crystal & space group & system & lab value & theory & remark & result \\
\hline
CsPbInCl6 & P312, No. 149 & ε_biax = +1.5% in the (0001) plane, all other strains zero & - & DSH & - & computed smallest direct gap 6.722 eV \\
C6H2Al2Cl2O4 & P-1 & - & - & r²SCAN+D3(BJ) & - & energy of formation -1.02 eV/atom \\
ZrLiGe & I4/mmm, No. 139 & - & - & hybrid DFT (HSE06) & - & computed band gap 0.00 eV \\
Hg3MgTe4 & R3m, No. 160 & - & - & GAM & - & bulk modulus 27 GPa \\
TiTaFeCo & F-43m & - & - & DFT (LDA) & - & net moment 0.23 μB/atom \\
SrRh2SiGe & I4mm, No. 107 & - & - & hybrid DFT (HSE06) & - & energy of formation -1.00 eV/atom \\
Ag3AsSe3 & R3c, No. 161 & ε_biax = +1.5% in the (0001) plane, all other strains zero & - & HSE06@PBE & - & computed smallest direct gap 1.747 eV \\
Cr3Co & Pm-3n, No. 223 & - & - & MS-PBEl & - & net moment 0.56 μB/atom \\
cubic Laves phase Au2Pb & - & under biaxial strain of -0.5% in the (001) plane & - & DFT (r2SCAN) & without LO-TO splitting & top optical phonon 176 cm-1 \\
BeCd5Te6 & P3m1 & +2.4% biaxial strain in the (11-20) plane & - & DFT (LDA) & - & hole mass (harmonic mean over directions) 0.144 m_e \\
spinel cadmium gallate & - & at 4 GPa & - & DFT (PBEsol) & - & bulk modulus 190 GPa \\
BeSrCaFeO6 & F-43m, No. 216 & - & - & OFR2 & - & energy of formation -1.43 eV/atom \\
Hf2TlN & R3m, No. 160 & - & - & TM & - & density of states within about 0.2 eV of the Fermi level 0.381 states/eV per atom; mean Fermi velocity 4.536 10⁵ m/s \\
SnGe & Amm2 & - & - & AM05 & doubtful: it includes the strain energy of another functional's geometry & energy of formation 0.13 eV/atom \\
In2Al5P7 & R3m, No. 160 & - & - & DFT (r2SCAN) & - & volume 21.9 Å³/atom \\
Li2CuPS4 & Pc, No. 7 & keeping the Li2CuSbS4 lattice & - & LC-ωPBE & - & computed band gap 8.50 eV \\
Rb2InH5 & P4/mmm & - & - & PET-OMAD-S (machine-learned potential) & - & energy of formation -0.09 eV/atom \\
Ti3Sb & Cmcm & - & Ti3Sb (Pm-3n): volume 17.76 Å³/atom (diffraction) & DFT (LDA) & - & volume 16.6 Å³/atom \\
Hg2Cd3Se4Te & Imm2, No. 44 & under biaxial strain of -1% in the (100) plane & - & DFT (r2SCAN) & - & volume 30.1 Å³/atom \\
VPd3 & Fmmm, No. 69 & under biaxial strain of +2% in the (001) plane & - & DFT (PBEsol) & - & density of states within about 0.4 eV of the Fermi level 0.874 states/eV per atom; largest spin moment on one atom 0.872 μB; energy relative to the unstrained cell 8.736 meV/atom; mean in-plane stress, positive in tension 4.963 GPa \\
CaLu2O4 & Fd-3m, No. 227 & - & CaLu2O4 (Pnma): volume 13.29 Å³/atom (diffraction) & MACE-MPA-0+D3(BJ) (machine-learned potential) & - & volume 14.7 Å³/atom \\
Ga4SnSb2Te & Fmm2, No. 42 & I-42m ordering & - & DFT (r2SCAN) & - & lattice constant a 8.711 Å; lattice constant b 8.716 Å; lattice constant c 12.39 Å; density 5.429 g/cm³; mean distance to the nearest neighbour 2.645 Å \\
Mn2Co3Al & Cmmm & +1% uniaxial strain along [001], other dimensions held & - & DFT (PBEsol) & - & net moment 1.34 μB/atom \\
CuGaClBr3 & P1, No. 1 & - & - & DFT (PBEsol) & without LO-TO splitting & top optical phonon 328 cm-1 \\